First-principles data

Crystal & Space group & Case & Theory & Remark & Result & expt. \\
\hline
cubic BaSnO$_3$ & Pm-3m & started as P4mm & PBE0 & - & calculated minimum vertical band gap 3.698 eV & smallest direct gap 3.57 eV (cubic perovskite, single crystal, 300 K, STEM-EELS) \\
Al1 O7 Sc1 Si2 & C2 & - & PBE & - & electron effective mass 1.75 m_0 & - \\
Bi1 Nb1 O6 Sr2 & P4/mmm & - & WC & doubtful: it includes the strain energy of another functional's geometry & formation energy -2.3 eV/atom & - \\
Cu2 Ni1 Sn1 & Amm2 & +1% biaxial strain in the (001) plane & PBEsol & - & lattice parameter along the a axis 4.295 Å; cell length b 5.484 Å; lattice parameter c 9.113 Å; ρ 9.423 g/cm³; average nearest-neighbour interatomic distance 2.562 Å; shortest Sn–neighbor distance in the first coordination shell 2.647 Å & - \\
Ca1 Cd2 Mg2 Se6 Zn1 & Cm & - & r2SCAN & - & directionally averaged hole effective mass (harmonic mean) 0.584 m_0 & - \\
Cl2 Pb1 & - & ultrathin sheet & r2SCAN & - & CBM depth below vacuum 4.1 eV & - \\
ordered Ta$_{1.5}$Nb$_{0.5}$O$_5$ & Cm & +1.5% biaxial strain in the (100) plane & HSE06@PBE & - & calculated minimum vertical band gap 3.803 eV & - \\
S3 Se1 Sn1 Ti1 & P3m1 & - & PBE+D3(BJ) & - & formation energy -0.7 eV/atom & - \\
PtNiAl2 & P21 & +0.8% biaxial strain in the (010) plane & SCAN & - & strain energy 1.814 meV atom⁻¹; average in-plane stress (tensile positive) 2.754 GPa & - \\
N3 Ru1 Zr2 & P-3m1 & - & LAK & - & average volume per atom 12 Å³ per atom & - \\
CsCl-type MnRh & - & - & r²SCAN+rVV10 & - & density of states within about 0.2 eV of the Fermi energy 0.816 states/eV per atom; spin polarization around the Fermi energy 67.46 %; polycrystalline shear modulus in the Voigt-Reuss-Hill approximation 92.27 GPa; Hill-averaged Young's modulus 238.7 GPa; elastic stiffness constant C$_{11}$ 283.6 GPa; elastic stiffness constant C$_{12}$ 147.0 GPa & - \\
ordered InTe$_{0.25}$Se$_{0.5}$S$_{0.25}$ & P3m1 & - & LDA & - & polycrystalline shear modulus in the Voigt-Reuss-Hill approximation 14.92 GPa; Hill-averaged Young's modulus 38.32 GPa; elastic stiffness constant C$_{11}$ 68.09 GPa; elastic stiffness constant C$_{12}$ 22.10 GPa; elastic stiffness constant C$_{13}$ 15.45 GPa; elastic stiffness constant C$_{33}$ 37.53 GPa & - \\
ordered YSc$_{0.5}$In$_{0.5}$N$_2$ & R3m & -3.6% biaxial strain in the (0001) plane & SevenNet-l3i5 (machine-learned potential) & - & strain energy 41.89 meV atom⁻¹; average in-plane stress (tensile positive) -14.25 GPa & - \\
ordered Mg$_{0.5}$Zn$_{0.5}$O & Cm & +2.4% uniaxial strain along [010] & PBE & - & electron effective mass 0.26 m_0 & - \\
WMoO6 & - & sheet, +2% biaxial strain in its plane & r2SCAN & - & electron effective mass 0.71 m_0 & - \\
B1 In1 Sb2 & P3m1 & - & PET-OMAD-S (machine-learned potential) & - & elastic stiffness constant C$_{44}$ 23.70 GPa; Poisson's ratio (Hill) 0.328; empirically estimated Vickers hardness 3.277 GPa; speed of sound (longitudinal, polycrystalline) 3.723 km/s; transverse acoustic velocity v$_T$ in polycrystalline form 1.883 km/s; Debye temperature Θ$_D$ from the average sound velocity 214.8 K & - \\
Al1 Ru2 Ti1 & P4/mmm & +3% uniaxial strain along [001], other dimensions held & SevenNet-0 (machine-learned potential) & without LO-TO splitting & highest Γ-point phonon frequency 310 1/cm & - \\
Al2 Lu1 O6 Sc1 & P2$_1$/c & at 6 GPa & PBEsol & - & average volume per atom 10 Å³ per atom & - \\
K1 Nb1 O3 & Pm-3m & +2.4% uniaxial strain along [111] & r2SCAN & - & average volume per atom 13 Å³ per atom & unstrained K1 Nb1 O3 (P4mm): volume 12.98 Å³/atom (diffraction) \\
ordered In$_{0.5}$Ga$_{0.5}$Te & I222 & -1% uniaxial strain along [100] & PBE & - & average volume per atom 31 Å³ per atom & - \\
O8 Si1 Ti3 & C2/m & +2% biaxial strain in the (001) plane & rigid-ion Morse (force field) & - & strain energy 10.41 meV atom⁻¹; average in-plane stress (tensile positive) 8.239 GPa & - \\
Ga1 P1 & - & - & GW (G₀W₀@PBE) & - & calculated VBM–CBM gap 2.2 eV & band gap 2.24 eV (p-type) \\
Hf1 O5 W1 & Pmn2$_1$ & - & LDA & - & average volume per atom 14 Å³ per atom & - \\
cubic K$_2$SiF$_6$ & - & +3% biaxial strain in the (001) plane & r2SCAN & - & average volume per atom 15 Å³ per atom & unstrained K2SiF6 (Fm-3m): volume 14.99 Å³/atom (diffraction) \\